Calculations on WPt4 [I4/m] with hybrid DFT (HSE06) yield a volume of 15 Å³/atom.
With DFT (r2SCAN), we obtain for Cd2GeS4 [I-4] a volume of 24 Å³/atom.
Calculations on monoclinic Li2CrOCl5 [#8] with hybrid DFT (HSE06) yield a volume of 23 Å³/atom.
Calculations on sulvanite-type Cu3NbTe4 with DFT (LDA) yield a volume of 24 Å³/atom.
Calculations on trigonal SnPtS4 [#164] with rev-vdW-DF2 yield a volume of 21 Å³/atom.
With r2SCAN+D3(BJ), we obtain for cubic NO2 [#204] (remark: doubtful) a volume of 13 Å³/atom. As measured, it has a volume of 12.94 Å³/atom (100 K, diffraction).
Calculations on tetragonal Al2Y [#139] with OFR2 yield a volume of 21 Å³/atom.
Calculations on Mg2ScCu3 [P4/mmm] with HSE12 yield a volume of 16 Å³/atom.
Calculations on cubic ScCu4Cd [#216] with DFT (LDA) yield a volume of 13 Å³/atom.
With DFT (r2SCAN), we obtain for orthorhombic Ag2ZnGeS2Te2 [#42] a volume of 26 Å³/atom.
Calculations on tetragonal Cu2ZnBr4 [#111] (under 4.5 GPa) with hybrid DFT (HSE06) yield a volume of 23 Å³/atom.
With AM05, we obtain for cubic Sc2AgSn [#225] a volume of 21 Å³/atom.
Calculations on rhombohedral MgSiN2 [#160] with DFT-PBEsol yield a volume of 11 Å³/atom.
Calculations on hexagonal NaCdSb [#194] with DFT (r2SCAN) yield a volume of 28 Å³/atom.
With DFT (r2SCAN), we obtain for orthorhombic HfV2Mn [#71] a volume of 14 Å³/atom.
With DFT-PBEsol, we obtain for CaPdGe [P63/mmc] a volume of 20 Å³/atom.
Calculations on Sr2GaO3H [I4mm] with DFT (LDA) yield a volume of 13 Å³/atom.
With HISS, we obtain for trigonal Pt2AgGa2 [#164] a volume of 17 Å³/atom.
Calculations on tetragonal SiGeO4 [#119] with PET-OMat-S (machine-learned potential) yield a volume of 10 Å³/atom.
With rVV10, we obtain for orthorhombic NaNCO [#63] a volume of 14 Å³/atom.
Calculations on trigonal ScGaAl2N4 [#156] (uniaxially strained by -0.5% along [0001]) with DFT (r2SCAN) yield a volume of 12 Å³/atom.
Calculations on monoclinic PbH4 [#15] (under 8 GPa) with r2SCAN+rVV10 yield a volume of 9 Å³/atom.
With MACE-MPA-0 (machine-learned potential), we obtain for orthorhombic LaGa2Al2 [#69] a volume of 20 Å³/atom.
Calculations on cubic Hf3Ge [#221] with DFT-PBEsol yield a volume of 19 Å³/atom.
With PET-OMat-S (machine-learned potential), we obtain for tetragonal PdSe [#131] (under 6 GPa) a volume of 21 Å³/atom. As measured, PdSe (P42/mbc) at ambient pressure has a volume of 19.50 Å³/atom (153 K, diffraction).
With SCAN, we obtain for tetragonal Ti2PtRhCu2Al2 [#115] a volume of 14 Å³/atom.
Calculations on zinc blende CoN (uniaxially strained by -3% along [110]) with TM yield a volume of 9 Å³/atom.
Calculations on rhombohedral MgCdSTe [#160] with Hartree-Fock yield a volume of 31 Å³/atom.
With MACE-MPA-0 (machine-learned potential), we obtain for Al3BN2As2 [P3m1] a volume of 14 Å³/atom.
Calculations on tetragonal AgInGeSe4 [#82] (uniaxially strained by +0.5% along [001]) with DFT-PBEsol yield a volume of 25 Å³/atom.
With EAM (force field), we obtain for orthorhombic Mo3Al [#63] a volume of 16 Å³/atom.
With GFN1-xTB (tight binding), we obtain for gray tin (Sn) (uniaxially strained by +0.8% along [001]) a volume of 34 Å³/atom. When unstrained Sn (Fd-3m) is measured, the volume is 34.19 Å³/atom (diffraction).